{"formula": "La₄Cu", "sg": "C2/m", "xc": "DFT (r2SCAN)", "energy of formation [eV per atom]": -0.04}
{"formula": "β-SeO₂", "case": "(110) slab", "xc": "r2SCAN+rVV10", "surface energy [J/m²]": 0.37}
{"formula": "pyrochlore Bi2Sn2O7", "sg": "Fd-3m", "case": "(210) surface", "xc": "DFT (r2SCAN)", "remark": "may be polar", "surface energy [J/m²]": 1.24}
{"formula": "Rb3In2As2", "sg": "Immm", "xc": "r2SCAN+rVV10", "shear modulus [GPa]": 10, "Young's modulus [GPa]": 25}
{"formula": "η-Hf₃N₂", "sg": "R3̄m", "xc": "the Boltzmann equation for a metal (on r2SCAN's electron-phonon coupling, with PBEsol's spin-orbit correction)", "mean free path of electrons at 300 K in r2SCAN, with any correction for spin-orbit coupling [nm]": 7.3, "phonon-limited resistivity at 300 K in r2SCAN, with any correction for spin-orbit coupling [μΩ cm]": 30.89, "resistivity at 300 K of a square wire 8 nm wide in r2SCAN, with any correction for spin-orbit coupling [μΩ cm]": 40.3, "Drude lifetime of the electrons at 300 K in r2SCAN, with any correction for spin-orbit coupling [fs]": 13.0, "ratio of the highest to the lowest resistivity by direction in r2SCAN, with any correction for spin-orbit coupling": 1.76, "phonon-limited resistivity at 300 K along the best direction in r2SCAN, with any correction for spin-orbit coupling [μΩ cm]": 22.01}
{"formula": "CuGeSiP₃", "sg": "Cm", "xc": "hybrid DFT (HSE06)", "lattice thermal conductivity along a at 300 K by the Boltzmann equation in HSE06 [W/(m K)]": 23.64, "lattice thermal conductivity along b at 300 K by the Boltzmann equation in HSE06 [W/(m K)]": 33.13, "lattice thermal conductivity along c at 300 K by the Boltzmann equation in HSE06 [W/(m K)]": 20.72, "free path beyond which half of the heat is carried at 300 K by the Boltzmann equation in HSE06 [nm]": 382.2, "mean lattice thermal conductivity with one isotope of each element at 300 K by the Boltzmann equation in HSE06 [W/(m K)]": 26.72, "share of the heat-carrying phonons' scattering that is by four-phonon collisions at 300 K by the Boltzmann equation in HSE06 [%]": 7.1}
{"formula": "Li₂LaGa₄", "sg": "R3̄m", "xc": "r2SCAN+D4", "bulk modulus [GPa]": 58}
{"formula": "sudburyite (PdSb)", "sg": "P6₃/mmc", "xc": "DFT (PBEsol)", "volume [Å³ per atom]": 20.2, "experimental value": "volume 20.10 Å³/atom (diffraction)"}
{"formula": "ScAlCO", "sg": "P6₃mc", "xc": "at 0 K, r2SCAN", "largest clamped Pockels coefficient r [pm/V]": 7.05, "clamped n³r over the permittivity along the field in the best direction [pm/V]": 7.13, "largest clamped n³r [pm/V]": 94.6}
{"formula": "BiSc₃Te₂", "sg": "R3̄m", "case": "gap: HSE06", "xc": "r2SCAN+rVV10, with independent particles", "thickness for an optical density of 3 at 193 nm [nm]": 52, "film's refractive index n at 193 nm": 1.78, "film's extinction coefficient k at 193 nm": 2.07}
{"formula": "YO(OH)", "sg": "P2₁/m", "xc": "DFT (r2SCAN)", "density [g/cm³]": 4.58, "energy above competing phases [meV/atom]": -25, "cohesive energy [eV/atom]": 5.90}
{"formula": "Ca₄RuO₆", "sg": "R3̄c", "case": "temperature: 300, mass of: Ca, mass: 137.3", "xc": "Boltzmann equation in r2SCAN, with Ca's mass set to 137.3", "mean width of the phonons, as a share of their frequency, at 300 K by the Boltzmann equation in r2SCAN, with one element's mass changed [%]": 2.60, "share of the lattice thermal conductivity that is tunnelling between modes at 300 K by the Boltzmann equation in r2SCAN, with one element's mass changed [%]": 10.00, "share of the heat-carrying phonons' scattering that is by four-phonon collisions at 300 K by the Boltzmann equation in r2SCAN, with one element's mass changed [%]": 5.0, "free path beyond which half of the heat is carried at 300 K by the Boltzmann equation in r2SCAN, with one element's mass changed [nm]": 30.1}